{"compound": "triclinic MgV4O4(PO4)4", "space_group": "P-1, #2", "method": "r2SCAN+U", "Bader volume averaged over Mg sites [Å^3]": 4.7, "Bader volume averaged over V sites [Å^3]": 6.6, "Bader volume averaged over P sites [Å^3]": 2.7, "Bader volume averaged over O sites [Å^3]": 14.3}
{"compound": "tetragonal YMnNiSi2", "space_group": "I-4m2, #119", "method": "r2SCAN", "ρλ along the worst axis [×10⁻¹⁶ Ω m²]": 21.3, "transport spin polarization [%]": 79}
{"compound": "monoclinic Nd2(SO4)3", "space_group": "C2/c, #15", "method": "r2SCAN", "E(VB) − E(VB−1) [eV]": 0.00}
{"compound": "cubic CaPuF6", "space_group": "Fm-3m, #225", "method": "r2SCAN", "E_form [eV/atom]": -3.94}
{"compound": "hexagonal Sc10Ga3Sb3", "space_group": "P-62m, #189", "method": "r2SCAN", "abs(C_Q) for Sb [MHz]": 145, "highest-frequency Sb NQR line [MHz]": 43.2}
{"compound": "LaTiN2", "space_group": "P4/nmm", "method": "r2SCAN", "number of 5d electrons per lanthanum atom in filled states": 1.7, "La 5d-band center vs. E_F (occupied states) [eV]": -2.86, "number of 4f electrons per lanthanum atom in filled states": 0.2, "La 4f-band center vs. E_F (occupied states) [eV]": -2.68, "number of 3d electrons per titanium atom in filled states": 2.3, "Ti 3d-band center vs. E_F (occupied states) [eV]": -4.56}
{"compound": "La2ScPd3Ga4", "space_group": "P-4m2", "method": "r2SCAN", "remark": "metallic, and in good metals electrons carry most of the heat", "B/G": 3.92, "speed of longitudinal sound waves [km/s]": 4.12, "transverse wave speed c_T [km/s]": 1.80, "mean acoustic wave velocity [km/s]": 2.03, "T_D [K]": 221, "minimum lattice contribution to the thermal conductivity [W/m-K]": 0.57}
{"compound": "tetragonal Ba8Bi4H2O", "space_group": "I4/mmm, #139", "method": "HSE06", "calculated min. direct gap [eV]": 1.04, "bandgap calculated with spin–orbit coupling (SOC) [eV]": 0.47, "calculated direct gap E_g,dir with spin-orbit coupling included [eV]": 0.47}
{"compound": "orthorhombic Ce2SiO4Te", "space_group": "Pbcm, #57", "method": "r2SCAN+U", "V/N [A^3/atom]": 16.5, "experiment": "volume 16.33 Å³/atom (153 K, diffraction)"}
{"compound": "tetragonal Y4Cu2AuSb8", "space_group": "I-42m, #121", "method": "r2SCAN", "Bader partial charge averaged over Y sites [e]": 1.69, "Bader partial charge averaged over Cu sites [e]": -0.15, "Bader partial charge averaged over Au sites [e]": -0.88, "Bader partial charge averaged over Sb sites [e]": -0.70}
{"compound": "orthorhombic ScCrTe4", "space_group": "Imma, #74", "method": "r2SCAN+rVV10", "Bader partial charge averaged over Sc sites [e]": 1.62, "Bader partial charge averaged over Cr sites [e]": 0.95, "Bader partial charge averaged over Te sites [e]": -0.64}
{"compound": "cubic Tl4AgNp3O12", "space_group": "Im-3m, #229", "method": "r2SCAN", "N(E_F) including spin-orbit coupling [per eV per atom]": 0.70}
{"compound": "cubic Sr2Ca6Pt", "space_group": "Fm-3m, #225", "method": "r2SCAN", "bulk modulus B [GPa]": 18}
{"compound": "C17H13F3N2O3S", "space_group": "P-1", "method": "r2SCAN+rVV10", "number of 2p electrons per carbon atom in filled states": 2.7, "VBM-referenced center of mass of the occupied C 2p partial DOS [eV]": -4.48, "number of 1s electrons per hydrogen atom in filled states": 0.7, "VBM-referenced center of mass of the occupied H 1s partial DOS [eV]": -5.54, "number of 2p electrons per oxygen atom in filled states": 4.8, "VBM-referenced center of mass of the occupied O 2p partial DOS [eV]": -2.82}
{"compound": "tetragonal Mg6ZnVO8", "space_group": "P4/mmm, #123", "method": "r2SCAN+U", "Bader partial charge averaged over Mg sites [e]": 1.75, "Bader partial charge averaged over Zn sites [e]": 1.31, "Bader partial charge averaged over V sites [e]": 1.45, "Bader partial charge averaged over O sites [e]": -1.65}
{"compound": "orthorhombic La3Ni3Al", "space_group": "Cmcm, #63", "method": "r2SCAN", "number of 5d electrons per lanthanum atom in filled states": 2.4, "La 5d-band center vs. E_F (occupied states) [eV]": -1.89, "number of 4f electrons per lanthanum atom in filled states": 0.2, "La 4f-band center vs. E_F (occupied states) [eV]": -1.53, "number of 3d electrons per nickel atom in filled states": 8.9, "Ni 3d-band center vs. E_F (occupied states) [eV]": -1.85}
{"compound": "K4Pb3O8", "space_group": "R-3m", "method": "r2SCAN", "distance to the convex hull [meV/atom]": 77, "cohesive energy per atom [eV/atom]": 3.57, "theoretical density [g/cm3]": 5.64, "DFT+SOC formation energy [eV/atom]": -1.213}
{"compound": "rhombohedral Li4Y3UTe8", "space_group": "R-3m, #166", "method": "r2SCAN+rVV10", "number of 4d electrons per yttrium atom in filled states": 1.8, "number of 6d electrons per uranium atom in filled states": 2.1, "number of 5f electrons per uranium atom in filled states": 3.2, "VBM-referenced center of mass of the occupied U 5f partial DOS [eV]": -0.14, "number of 5s electrons per tellurium atom in filled states": 1.7, "VBM-referenced center of mass of the occupied Te 5s partial DOS [eV]": -11.37}
{"compound": "rhombohedral BaNi(SeO4)2", "space_group": "R-3, #148", "method": "r2SCAN+U", "electron effective mass [m₀]": 0.55}
{"compound": "CoSc2IO8", "space_group": "Cmmm", "method": "r2SCAN", "E_form [eV/atom]": -1.96}
{"compound": "orthorhombic ScMnNi", "space_group": "Imma, #74", "method": "r2SCAN", "unscreened plasma energy of the conduction electrons [eV]": 3.48, "minimum unscreened ħω_p over polarizations [eV]": 3.13, "first (lowest) plasmon energy [eV]": 13.94, "plasmonic quality factor −ε_1/ε_2 at 633 nm": 0.24, "total solar absorptance of an opaque surface [%]": 41, "visible light transmittance of a 10 nm film [%]": 25}
{"compound": "hexagonal ZrSe2", "space_group": "P63/mmc, #194", "method": "r2SCAN+rVV10", "distance to the convex hull [meV/atom]": 86, "cohesive energy per atom [eV/atom]": 5.28, "theoretical density [g/cm3]": 5.43, "experiment": "ZrSe2 (P-3m1): cohesive energy 5.09 eV per atom (heats of formation); ZrSe2 (hexagonal, P-3m1): density 5.48 g/cm³"}
{"compound": "monoclinic K2AmF7", "space_group": "C2/c, #15", "method": "r2SCAN", "energy separation between the spin-up and spin-down valence band maxima [eV]": 0.24, "onset of opposite-spin states above the bottom of the conduction band [eV]": 1.18}
{"compound": "cubic K2AcIO6", "space_group": "Fm-3m, #225", "method": "r2SCAN", "Bader partial charge averaged over K sites [e]": 0.86, "Bader partial charge averaged over Ac sites [e]": 2.33, "Bader partial charge averaged over I sites [e]": 3.67, "Bader partial charge averaged over O sites [e]": -1.29}